Calculated properties

Calculations on Ni (space group Fm-3m) with LDA yield a compression modulus of 255 GPa. In experiments on Ni (Fm-3m), the bulk modulus is 186 GPa.

Calculations on Cu3Au-type Pt₃Sn with PBE yield a Debye temperature from elastic wave velocities of 243.0 K.

With PBEsol+D3(BJ), we obtain for tetragonal zinc tin oxide ZnSnO₂ (space group P4mm) (remark: doubtful) an effective mass of electrons of 0.32 mₑ.

With MACE-MPA-0 (machine-learned potential), we obtain for FeCoB2 (space group P21/m) (+2.4% shear strain between [100] and [010]) a ΔE vs. the undeformed cell of 3.068 meV atom⁻¹ and a shearing stress (τ) of 5.276 GPa.

With MACE-MPA-0+D3(BJ) (machine-learned potential), we obtain for trigonal H₂CdO₂ (space group P-3m1) (-1.5% uniaxial strain along [0001]) a ΔE vs. the undeformed cell of 0.377 meV atom⁻¹ and a uniaxial stress (tension positive) of -0.798 GPa.

Calculations on tetragonal hafnium zirconium sulfide Hf₂Zr₃S₁₀ (space group I4/mmm) with MACE-MPA-0 (machine-learned potential) yield an average volume per atom of 20.4 Å3/atom.

With LDA, we obtain for trigonal tantalum tungsten chromium carbide TaWCrC (space group P-3m1) (P-3m1 order with 0% unlike pairs) a DOS near EF (about ±0.4 eV) of 0.794 states/eV per atom.

Calculations on alpha-cristobalite silica (space group P4₁2₁2) with rigid-ion Morse (force field) yield a shear modulus (VRH average) of 39.02 GPa, a Hill-averaged Young's modulus of 66.77 GPa, an elastic constant C11 of 61.54 GPa, an elastic constant C12 of 8.63 GPa, an elastic constant C13 of -4.77 GPa and an elastic constant C33 of 40.93 GPa. Measurements on it find a shear modulus of 39.1 GPa (single crystal, Brillouin scattering), a Young's modulus of 65 GPa (low cristobalite, 296 K), a C11 of 59.4 GPa (single crystal, Brillouin scattering), a C12 of 3.8 GPa (Brillouin scattering), a C13 of -4.4 GPa (Brillouin scattering) and a C33 of 42.4 GPa (Brillouin scattering).

With GFN1-xTB (tight binding), we obtain for rhombohedral silver iodide Ag₂I₃ (space group R-3c) a DOS near EF (about ±0.2 eV) of 1.035 states/eV per atom.

With PET-OMat-S (machine-learned potential), we obtain for monoclinic Ga₄Sb₃Bi (space group Cm) a ΔEf of -0.09 eV atom⁻¹.

With rev-vdW-DF2, we obtain for ottemannite tin sesquisulfide (space group Pnma) (+1.5% shear strain between [010] and [001]) an average nearest-neighbor distance of 2.584 Å, a shortest bond length from S to its first coordination sphere of 2.524 Å and a first-shell S bond distance (max.) of 2.795 Å.

Calculations on orthorhombic calcium bromide with PBEsol (remark: doubtful) yield a harmonic average of the effective mass of holes over crystal directions of 0.874 mₑ.